Simulation summary

PBE+U predicts that Cs4Rb2Fe2O5 (C2/m) has a largest atomic spin magnetic moment of 3.650 Bohr magnetons.
DFT (PBE) predicts that ordered Ge0.75Si0.25O2 (P2/m) has a volume per atom of 9.3 Å³ per atom.
DFT (PBE) gives Cd2AsCl (P3m1) (+1% biaxial strain in the (0001) plane) a calculated band gap of 0.00 eV.
SevenNet-0 (machine-learned potential) gives Cu2InGaO4 (Imm2) a ΔH_f of -1.24 eV/atom.
r2SCAN meta-GGA predicts that BaSrHf2O6 (P4/mmm) (+1% uniaxial strain along [110]) has an energy relative to the unstrained structure of 1.069 meV/atom and a σ (uniaxial, tension positive) of 2.592 GPa.
DFT (PBEsol) gives La2PbSnO6 (R-3) a bulk modulus K of 93 GPa.
PET-MAD-S 1.6 (machine-learned potential) predicts that MgPt (P2_13) has a ΔH_f of -0.75 eV/atom. As measured, it has a formation enthalpy of -157 kJ/mol, or -0.816 eV per atom (give or take 0.022, at 298 K, by solution calorimetry).
PBE+D3(BJ) gives cupric selenide (P4/nmm) (-2.25% uniaxial strain along [100]) a lowest Γ-point phonon frequency excluding acoustic modes (imaginary reported as negative) of 114.2 cm^-1.
DFT-LDA predicts that NiZnSn2 (P-3m1) (-3% biaxial strain in the (0001) plane) has a lowest Γ-point phonon frequency excluding acoustic modes (imaginary reported as negative) of 149.3 cm^-1.
MACE-MPA-0 (machine-learned potential) predicts that AgCu3In2 (Amm2) (-1.2% biaxial strain in the (001) plane) has an energy relative to the unstrained structure of 1.120 meV/atom and an average in-plane normal stress (+ tensile, − compressive) of -0.888 GPa.
PET-OMat-S (machine-learned potential) predicts that Fe6Ga2C (P4/mmm) (-2.4% biaxial strain in the (100) plane) has a volume per atom of 10.9 Å³ per atom.
MACE-MPA-0 (machine-learned potential) gives baddeleyite-type hafnium dioxide a ΔH_f of -3.73 eV/atom. Measurements on it find a formation enthalpy of -1113 kJ/mol (monoclinic, 298 K).
PET-OMat-S (machine-learned potential) predicts that Zr2Co2PSb (R3m) has a single-crystal elastic constant C44 of 86.85 GPa.
DFT (PBEsol) gives Ag2InSn (P3m1) (+0.8% biaxial strain in the (0001) plane) a volume per atom of 21.2 Å³ per atom.
DFT-LDA predicts that HfMoN2 (P-3m1) (remark: doubtful) has a density of states within about 0.2 eV of the Fermi energy of 0.252 states/eV per atom.
LDA (VWN) gives WAsF (P-6m2) (on the lattice of WPF) a calculated band gap of 0.00 eV.
DFT-LDA gives CdZnSeTe (P3m1) an electron effective mass m* of 0.07 mₑ.
r2SCAN meta-GGA gives ordered Mg0.5Zn0.5O (P3m1) a bulk modulus K of 136 GPa.
DFT (PBEsol) predicts that MnCo3 (P4/mmm) (+1% biaxial strain in the (001) plane) has a mean Fermi speed of 2.040 10⁵ m/s, a spin polarisation near the Fermi level of -42.09 %, a largest atomic spin magnetic moment of 2.969 Bohr magnetons, an energy relative to the unstrained structure of 1.526 meV/atom and an average in-plane normal stress (+ tensile, − compressive) of 2.123 GPa. Experimentally, unstrained Co0.75Mn0.25 (alloy, Fm-3m) has an ordered moment of 0.6 μB (for Co, average moment).
r2SCAN meta-GGA predicts that perovskite yttrium orthochromite (+2% biaxial strain in the (100) plane) (remark: not the ground state) has a largest atomic spin magnetic moment of 2.834 Bohr magnetons, an energy relative to the unstrained structure of 8.322 meV/atom and an average in-plane normal stress (+ tensile, − compressive) of 6.151 GPa. Measurements on unstrained YCrO3 (Pnma) find an ordered moment of 2.96 μB (for Cr, 4.2 K).
TPSS gives ordered W0.5Mo0.5O3 (P4/n) (+1.5% biaxial strain in the (001) plane) a volume per atom of 14.4 Å³ per atom.
DFT (PBEsol) predicts that FeCu2 (Fm-3m) has a volume per atom of 13.7 Å³ per atom.
rVV10 predicts that lead(II) selenite (P2_1/m) (-1.6% biaxial strain in the (001) plane) (remark: without LO-TO splitting) has a maximum zone-center phonon frequency (no LO-TO splitting) of 730 cm^-1.
SevenNet-0+D3(BJ) (machine-learned potential) gives reidite (zirconium(IV) silicate) (+0.5% biaxial strain in the (001) plane) a volume per atom of 10.0 Å³ per atom. When unstrained ZrSiO4 (I41/a) is measured, the volume is 9.81 Å³/atom (diffraction).
SevenNet-0 (machine-learned potential) gives Al2TaNbSe8 (C2/m) a lowest Γ-point phonon frequency excluding acoustic modes (imaginary reported as negative) of -91.31 cm^-1.
MACE-MPA-0 (machine-learned potential) predicts that Mo4FeSe8 (F-43m) has a lowest Γ-point phonon frequency excluding acoustic modes (imaginary reported as negative) of 52.71 cm^-1.
rVV10 gives NaLi2CuZrSe4 (P-42m) (remark: doubtful) a direction-averaged hole mass m_h (harmonic mean) of 1.694 mₑ.
r2SCAN meta-GGA predicts that 2H-carborundum (P6_3mc) has a calculated minimum direct energy gap of 4.464 eV. In experiments on SiC (3C, F-43m), the smallest direct gap is 6.0 eV (298 K).
HSE06@PBE gives ordered GaSe0.5S0.5 (P6_3mc) (-1.5% biaxial strain in the (0001) plane) a calculated minimum direct energy gap of 2.516 eV.
PBE+D3(BJ) predicts that ordered Hf0.75Ti0.25Te2 (P2/m) (+0.75% biaxial strain in the (001) plane) has a density of states within about 0.4 eV of the Fermi energy of 0.330 states/eV per atom, an energy relative to the unstrained structure of 0.870 meV/atom and an average in-plane normal stress (+ tensile, − compressive) of 0.694 GPa.
DFT-LDA gives SiGe2N4 (P2_1/m) a ΔH_f of -0.81 eV/atom.
DFT (PBEsol) gives ordered Hf0.5Zr0.5O2 (P2_1/m) (+1.6% biaxial strain in the (001) plane, other dimensions held) an electron effective mass m* of 0.85 mₑ.